Calculated properties

[r2SCAN] AlPd5Te (P4/mmm): incompressibility = 142 GPa
[r2SCAN] OPbSm2 (P4/nmm): formation energy per atom = -2.02 eV per atom
[r2SCAN, against HSE06's band edges] MgZnSe2 (Pmn21), Pb on Zn's site: defect donor level below the conduction band edge = 1.86 eV, energy separation between the deepest defect level and the nearest band edge = 1.07 eV
[r2SCAN] Cr3V13 (Amm2): shear modulus G = 32 GPa, Young modulus = 92 GPa
[BEEF-vdW, on RPBE's structures] Ta3GaC (Cmcm), (010) surface, slab: large: adsorption energy ΔE_ads of CO calculated with the BEEF-vdW functional = -2.61 eV
[r2SCAN] OP2Zr6 (C2/m), B interstitial defect (B_i): binding energy of a single interstitial B atom = 1.25 eV, excess volume of the cell with one added B atom over the pristine cell = 8.5 Å^3, change in total cell magnetisation on addition of one boron atom = 0.00 μB
[r2SCAN] Ag5Cd7K (Imm2): shear modulus G = 19 GPa, Young modulus = 51 GPa
[r2SCAN+U] β-bismuth ferrite (Pnma): ΔG(*OH) = 0.98 eV, OER overpotential = 0.92 V, free energy change from *OH to *O = 2.07 eV
[r2SCAN] N3Sc3Zr (100) (I-43m): surface energy per unit area = 1.41 J/m²
[r2SCAN] MoNb3 (211) (Fm-3m): vacuum work function = 3.80 eV
[r2SCAN] Ga5Sc2Zn (Pbam): shear modulus G = 64 GPa, Young modulus = 155 GPa
[r2SCAN] MgPd3 (Imm2): ρ_calc = 9.36 g/cm³, E_compound − E_competing phases = 46 meV/atom, cohesive energy of the solid = 3.93 eV per atom, density of states at the Fermi level = 0.44 per eV per atom
[r2SCAN] AsPt (P-3m1), Si interstitial defect (Si_i): binding energy of a single interstitial Si atom = -0.77 eV, excess volume of the cell with one added Si atom over the pristine cell = 14.3 Å^3, change in total cell magnetisation on addition of one silicon atom = 0.00 μB
[r2SCAN] AuCu3-type uranium trialuminide, spin-restricted: formation energy per atom = -0.08 eV per atom; vs expt.: UAl3 (Pm-3m): formation enthalpy = -105 kJ/mol (give or take 0.024, at 293 K, by solution calorimetry)
[r2SCAN+rVV10] Bi3CuLa5 (P63/mcm): maximum magnetic moment on an individual atom = 0.31 μB, magnetisation μ0M = 0.11 T, abs(P(EF)) = 4 %, energy advantage of parallel spin alignment over the best alternative arrangement = 10 meV per magnetic atom
[r2SCAN] Ti2NiB2 (P4/mbm): magnetization M = 0.00 μB/atom